First-principles data

CoNiW2O8 [C2/m] | PBE+U | formation energy per atom: -1.9 eV atom⁻¹
SiGe2C [P3m1] | r2SCAN+rVV10 | V/N: 16 Å3/atom
Pt2Si3 [P63/mmc], under biaxial strain of -2.25% in the (0001) plane | MACE-MPA-0 (machine-learned potential) | V/N: 16 Å3/atom
Mg4S2SeTe [P3m1], under biaxial strain of -3% in the (0001) plane | PET-OMat-S (machine-learned potential) | E(ε) − E(0): 12.37 meV/atom | average of the two in-plane principal stresses (tension taken as positive): -2.550 GPa
wurtzite CdSe [P63mc] | PBE (remark: without LO-TO splitting) | highest-frequency Γ mode without LO–TO splitting: 173 cm^-1
Ti4Ir7Co [C2/m] | RPBE (remark: doubtful: it includes the strain energy of another functional's geometry) | formation energy per atom: -0.4 eV atom⁻¹
AlNbO4 [Cmmm], +2.4% biaxial strain in the (010) plane | MACE-MPA-0 (machine-learned potential) | E(ε) − E(0): 17.43 meV/atom | average of the two in-plane principal stresses (tension taken as positive): 10.51 GPa
Ga2InN3 [P-3m1] | HSE06 | calculated smallest direct gap: 2.608 eV
InGa2Sb3 [C222] | PET-OMat-S+D3(BJ) (machine-learned potential) | lowest optical phonon frequency at Γ (imaginary shown as negative): 36.20 cm^-1
SnCdO2, free-standing 2D crystal | PBE | calculated bandgap: 1.7 eV
rock-salt AgCl [Fm-3m], uniaxial strain ∥ [001]: +0.8% | LDA | calculated smallest direct gap: 2.640 eV; vs expt.: unstrained AgCl (Fm-3m): smallest direct gap = 5.15 eV (single crystal, direct transition at zone centre)
Mg3CdS4 [P-43m] | GLLB-SC | hole eff. mass (directional harmonic avg.): 0.709 m0
KLaSn2O6 [P4/mmm], under biaxial strain of +0.5% in the (110) plane | LDA | lattice parameter a: 4.010 Å | cell length c: 8.145 Å | ρ: 6.483 g/cm3 | average distance from each atom to its closest neighbor: 2.168 Å | shortest bond length from K to its first coordination sphere: 2.823 Å | distance from potassium to the furthest atom in its first coordination sphere: 3.059 Å
LaI2, free-standing 2D crystal | PBEsol | electronic density of states near the Fermi level (within about 0.2 eV): 0.362 states/eV per atom
LuNi5 [P6/mmm], under biaxial strain of +2.4% in the (11-20) plane | WC | electronic density of states near the Fermi level (within about 0.2 eV): 1.023 states/eV per atom | spin polarization near the Fermi level: -31.09 % | maximum spin magnetic moment on a single atom: 0.359 μ_B
RuCo4Ni2 [Cm] | PBEsol | shortest bond length from Ru to its first coordination sphere: 2.483 Å | distance from ruthenium to the furthest atom in its first coordination sphere: 2.540 Å
B2NP [P3m1] | PBEsol | C44: 167.5 GPa | Poisson's ratio (Voigt–Reuss–Hill average): 0.166 | HV (empirical estimate): 29.08 GPa | longitudinal sound velocity vl (polycrystalline): 12.30 km/s | transverse wave speed cT in a polycrystalline solid: 7.781 km/s | elastic-constant Debye temperature TD: 1240 K
Fe6CoPt [P4/mmm], uniaxial strain ∥ [110]: -3% | PBE | electronic density of states near the Fermi level (within about 0.2 eV): 0.629 states/eV per atom | spin polarization near the Fermi level: -46.13 % | maximum spin magnetic moment on a single atom: 2.737 μ_B | E(ε) − E(0): 5.183 meV/atom | σ (uniaxial, tension positive): -4.507 GPa
TaNb4C5 [C2/m], +3% uniaxial strain along [010] | PBEsol | V/N: 11 Å3/atom
Ga6P5As [P3m1] | HSE06@PBE | calculated smallest direct gap: 1.669 eV
cubic PbHfO3 [Pm-3m], started as Pm-3m | r2SCAN | V/N: 14 Å3/atom; vs expt.: PbHfO3 (Pbam): volume = 14.10 Å³/atom (100 K, diffraction)
Te-I | PBE+D3(BJ) (remark: without LO-TO splitting) | highest-frequency Γ mode without LO–TO splitting: 127 cm^-1; vs expt.: highest zone-centre phonon = 141 cm⁻¹ (Raman at room temperature)
Ru2CuAl5 [Pmm2] | rSCAN | V/N: 14 Å3/atom
PbVS3 [P63/mmc] | LDA | calculated bandgap: 0.0 eV